First-principles data

Crystal  Space group  Case  Theory  Remark  Result  measured
scheelite-type calcium molybdate  I4_1/a, No. 88  ε = +3% along [110], all other strain components zero  PET-OMAD-S (machine-learned potential)  -  strain energy per atom 4.570 meV/atom; σ (uniaxial, tension positive) 3.603 GPa  -
Mg2YAg  F-43m, No. 216  -  r²SCAN  -  density ρ 4.580 g/cm^3; mean distance to the closest neighbouring atom 3.069 angstrom; length of lattice vector a 7.086 angstrom; ⟨d⟩ from the Y site to its 8 NNs 3.069 angstrom  -
Ti2Ni5Pd  I4/mmm  -  EAM (force field)  -  bulk elastic modulus 125 GPa  -
BiTeF  P6_3mc, No. 186  -  r2SCAN+D3(BJ)-ATM  -  static relative permittivity 38.1  -
Ba2GaNbO6  Fm-3m, No. 225  +3% biaxial strain in (111), no Poisson relaxation  r2SCAN+D3(BJ)-ATM  -  strain energy per atom 28.65 meV/atom; average in-plane normal stress (+ tensile, − compressive) 10.94 GPa  -
zirconium disulfide  P6_3mc, No. 186  +1% uniaxial deformation along [11-20]  PET-OMat-S+D3(BJ) (machine-learned potential)  -  softest optical mode frequency at q = 0 (negative if unstable) 29.63 1/cm  -
WC-type niobium nitride  -  -  GGA-PBEsol  doubtful  basal-plane ρ_e-ph at room temperature 27.70 μΩ-cm; e-ph resistivity at room temperature (I ∥ c) 38.73 μΩ-cm; λ 0.101; electron mean free path at room temperature 20.21 nm  NbN (Fm-3m): electron–phonon coupling constant = 0.906 (by McMillan's formula); NbN (cubic, Fm-3m): resistivity = 58 μΩ cm; NbN (fcc, Fm-3m): resistivity = 78 μΩ cm
SrMgNI  P-3m1  -  TM  -  formation energy per atom -0.93 eV atom⁻¹  -
Bi2O2Se  I4/mmm  +1.5% biaxial strain in the (110) plane  HSE06  -  mean atomic volume 18.8 A^3/atom  unstrained Bi2O2Se (I4/mmm): volume = 18.49 Å³/atom (diffraction)
Pd2AuZn6  P-62m, No. 189  -  GGA-PBEsol  -  softest optical mode frequency at q = 0 (negative if unstable) 27.99 1/cm; basal-plane ρ_e-ph at room temperature 8.408 μΩ-cm; e-ph resistivity at room temperature (I ∥ c) 17.20 μΩ-cm; λ 0.398; electron mean free path at room temperature 11.34 nm  -
Hf2N2S  P6_3/mmc, No. 194  -  PET-MAD-S 1.6 (machine-learned potential)  -  c44 58.01 GPa; ν (Hill average) 0.337; polycrystalline longitudinal sound velocity 5.075 km/s; transverse elastic wave velocity in the polycrystal 2.517 km/s; θ_D^el 347.4 K  -
Ba2SrCaO4  P2/m, No. 10  -  GGA-PBEsol  -  hole conductivity effective mass (directional harmonic mean) 1.034 m_e; isotropic shear modulus μ (Hill approximation) 46.86 GPa; VRH Young's modulus 119.2 GPa; ν (Hill average) 0.271; polycrystalline longitudinal sound velocity 5.243 km/s  -
SnPbSi  P3m1, No. 156  fixed SnGeSi cell  HSE06  -  calculated band-gap energy 0.00 eV  -
Ca4ClF7  Pm  -  WC  doubtful: the cell and its end members may not have kept one structure  E_mix (ref. CaF2 and CaCl2, both Pnma) 71.46 meV/atom  -
Cu2CdCl4  P-42m, No. 111  -  PET-OMAD-S (machine-learned potential)  -  mean atomic volume 22.7 A^3/atom  -
Mg4Ag3Ga  P4/mmm, No. 123  -  SevenNet-l3i5 (machine-learned potential)  -  softest optical mode frequency at q = 0 (negative if unstable) 47.59 1/cm  -